First-principles data

| Crystal | Symmetry | experimental value | Theory | Remark | Result |
|---|---|---|---|---|---|
| SrCaNCl | #187 | - | DFT (r2SCAN) | - | crystal density 3.509 g/cc; mean NN distance 2.644 Å; a-axis length 3.756 Å; lattice constant c 13.72 Å; shortest interatomic distance involving Ca 2.479 Å |
| Pb3MgSe4 | R-3m | - | DFT-PBEsol | - | crystal density 7.566 g/cc; mean NN distance 2.945 Å; a-axis length 4.197 Å; lattice constant c 41.51 Å; average Mg-site bond length (6 nearest neighbors) 2.811 Å |
| zincblende zinc telluride | - | density 5.72 g/cm³ (zincblende, 300 K), a = 6.101 Å (zincblende, 298 K) | DFT (r2SCAN) | - | crystal density 5.609 g/cc; mean NN distance 2.647 Å; a-axis length 6.114 Å; mean separation ⟨d⟩ between zinc and its 4 closest neighbors 2.647 Å |
| CdHgZn2Se4 | #111 | - | DFT (r2SCAN) | - | crystal density 6.118 g/cc; mean NN distance 2.517 Å; a-axis length 5.869 Å; lattice constant c 5.985 Å; average Se-site bond length (4 nearest neighbors) 2.561 Å |
| KLiCdO2 | #156 | - | DFT (r2SCAN) | - | crystal density 4.333 g/cc; mean NN distance 2.240 Å; a-axis length 3.496 Å; lattice constant c 6.897 Å; average K-site bond length (9 nearest neighbors) 2.825 Å |
| La2IrPd | #38 | - | DFT (r2SCAN) | - | crystal density 9.736 g/cc; mean NN distance 2.978 Å; a-axis length 4.461 Å; lattice parameter b 3.991 Å; lattice constant c 11.04 Å; Ir-site bond distance averaged over the first neighbor shell 2.954 Å |
| CaMn2P2 | #11 | - | DFT-PBEsol | doubtful | crystal density 4.630 g/cc; mean NN distance 2.381 Å; a-axis length 6.567 Å; lattice parameter b 3.439 Å; lattice constant c 6.764 Å; conventional unit cell angle β 95.71 ° |
| Ti4Cd3 | #191 | - | DFT (r2SCAN) | doubtful | crystal density 6.695 g/cc; mean NN distance 2.678 Å; a-axis length 5.394 Å; lattice constant c 5.204 Å; average Cd-site bond length (12 nearest neighbors) 2.931 Å |
| Cr2Co | #227 | - | DFT-PBEsol | - | crystal density 8.130 g/cc; mean NN distance 2.405 Å; a-axis length 6.433 Å; average Co-site bond length (16 nearest neighbors) 2.697 Å |
| Hf8AlPb3 | #89 | - | DFT (r2SCAN) | - | crystal density 12.80 g/cc; mean NN distance 2.854 Å; a-axis length 6.908 Å; lattice constant c 5.647 Å; mean separation ⟨d⟩ between lead and its 10 closest neighbors 2.989 Å; mean separation ⟨d⟩ between aluminum and its 10 closest neighbors 2.860 Å |
| iodine monobromide | #63 | IBr (Cmc21): density 4.42 g/cm³ (298 K) | HSE06+D3 | - | crystal density 4.078 g/cc; mean NN distance 2.691 Å; a-axis length 7.461 Å; lattice parameter b 5.235 Å; lattice constant c 8.623 Å; average Br-site bond length (2 nearest neighbors) 2.691 Å |
| Sr2ZnO3 | Immm | - | DFT (r2SCAN) | - | crystal density 5.486 g/cc; mean NN distance 2.313 Å; a-axis length 3.384 Å; lattice parameter b 5.032 Å; lattice constant c 10.26 Å; average Sr-site bond length (6 nearest neighbors) 2.509 Å |
| PdCd2Ga | #69 | - | DFT (r2SCAN) | - | crystal density 9.237 g/cc; mean NN distance 2.735 Å; a-axis length 7.295 Å; lattice parameter b 8.805 Å; lattice constant c 8.978 Å; Cd-site bond distance averaged over the first neighbor shell 2.993 Å |
| Hf3Co6Al2In | #71 | - | DFT (r2SCAN) | - | crystal density 10.46 g/cc; mean NN distance 2.580 Å; a-axis length 4.291 Å; lattice parameter b 6.078 Å; lattice constant c 12.88 Å; mean separation ⟨d⟩ between aluminum and its 8 closest neighbors 2.602 Å |
| Y2Ag2TeSSe2 | Cm | - | DFT (r2SCAN) | - | crystal density 5.862 g/cc; mean NN distance 2.716 Å; a-axis length 9.748 Å; lattice parameter b 9.565 Å; lattice constant c 4.322 Å; conventional unit cell angle β 91.61 ° |
| RbBa2TlI6 | #146 | - | DFT (r2SCAN) | - | crystal density 4.077 g/cc; mean NN distance 3.469 Å; a-axis length 8.987 Å; lattice constant c 23.16 Å; average Rb-site bond length (6 nearest neighbors) 3.699 Å |
| Sr2MnSO6 | #225 | - | DFT (r2SCAN) | not the ground state | crystal density 5.356 g/cc; mean NN distance 1.939 Å; a-axis length 7.630 Å; average S-site bond length (6 nearest neighbors) 1.694 Å |
| MgCu3In2 | P-3m1 | - | DFT (r2SCAN) | - | crystal density 7.658 g/cc; mean NN distance 2.699 Å; a-axis length 4.476 Å; lattice constant c 5.557 Å; average Cu-site bond length (8 nearest neighbors) 2.759 Å |
| YPdZnGa2 | I-4m2 | - | DFT (r2SCAN) | - | crystal density 7.343 g/cc; mean NN distance 2.613 Å; a-axis length 4.151 Å; lattice constant c 10.50 Å; average Ga-site bond length (5 nearest neighbors) 2.494 Å |
| Ca4SrO5 | #87 | - | DFT (r2SCAN) | - | crystal density 3.761 g/cc; mean NN distance 2.366 Å; a-axis length 7.699 Å; lattice constant c 4.886 Å; average Ca-site bond length (6 nearest neighbors) 2.425 Å |
| Ti2Pd2GeSi | #160 | - | DFT (r2SCAN) | - | crystal density 6.687 g/cc; mean NN distance 2.526 Å; a-axis length 4.156 Å; lattice constant c 20.38 Å; average Pd-site bond length (8 nearest neighbors) 2.546 Å |
| Ir6Cd3Al2Ga | #65 | - | DFT (r2SCAN) | - | crystal density 14.86 g/cc; mean NN distance 2.631 Å; a-axis length 4.276 Å; lattice parameter b 12.82 Å; lattice constant c 6.583 Å; mean separation ⟨d⟩ between aluminum and its 8 closest neighbors 2.576 Å |
| Ga3BNP3 | #8 | - | DFT (r2SCAN) | - | crystal density 4.292 g/cc; mean NN distance 1.993 Å; a-axis length 11.68 Å; lattice parameter b 3.548 Å; lattice constant c 6.185 Å; conventional unit cell angle β 99.24 ° |
| TaWRu3Co3 | #99 | - | DFT (r2SCAN) | - | crystal density 13.54 g/cc; mean NN distance 2.585 Å; a-axis length 3.736 Å; lattice constant c 7.423 Å; average W-site bond length (12 nearest neighbors) 2.642 Å |
| Zr2InZn | #123 | - | DFT (r2SCAN) | - | crystal density 7.493 g/cc; mean NN distance 2.948 Å; a-axis length 3.081 Å; lattice constant c 8.468 Å; average Zn-site bond length (12 nearest neighbors) 2.962 Å |
| YN2 | #15 | - | DFT (r2SCAN) | - | crystal density 5.151 g/cc; mean NN distance 1.637 Å; a-axis length 6.058 Å; lattice parameter b 4.162 Å; lattice constant c 6.197 Å; conventional unit cell angle β 105.2 ° |
| SnCu | #191 | - | DFT (r2SCAN) | - | crystal density 7.901 g/cc; mean NN distance 2.716 Å; a-axis length 5.380 Å; lattice constant c 4.585 Å; shortest interatomic distance involving Sn 2.690 Å |
| BaAg2GaGe | #107 | - | DFT-PBEsol | - | crystal density 7.380 g/cc; mean NN distance 2.769 Å; a-axis length 4.640 Å; lattice constant c 10.36 Å; average Ba-site bond length (16 nearest neighbors) 3.497 Å |
| IrRhPt4Al4 | #12 | - | DFT (r2SCAN) | - | crystal density 13.04 g/cc; mean NN distance 2.512 Å; a-axis length 12.53 Å; lattice parameter b 4.107 Å; lattice constant c 7.113 Å; conventional unit cell angle β 124.6 ° |
| BaPtSi3 | I4mm | a = 4.409 Å (X-ray powder diffraction) | DFT (r2SCAN) | - | crystal density 7.019 g/cc; mean NN distance 2.653 Å; a-axis length 4.428 Å; lattice constant c 10.05 Å; Si-site bond distance averaged over the first neighbor shell 2.539 Å |
| MgLaNiSi2 | I-4m2 | - | DFT (r2SCAN) | - | crystal density 5.018 g/cc; mean NN distance 2.618 Å; a-axis length 4.174 Å; lattice constant c 10.57 Å; average Ni-site bond length (4 nearest neighbors) 2.531 Å |
| ZnHfO3 | #161 | - | DFT (r2SCAN) | - | crystal density 8.399 g/cc; mean NN distance 2.002 Å; a-axis length 5.283 Å; lattice constant c 14.33 Å; average Zn-site bond length (6 nearest neighbors) 2.187 Å |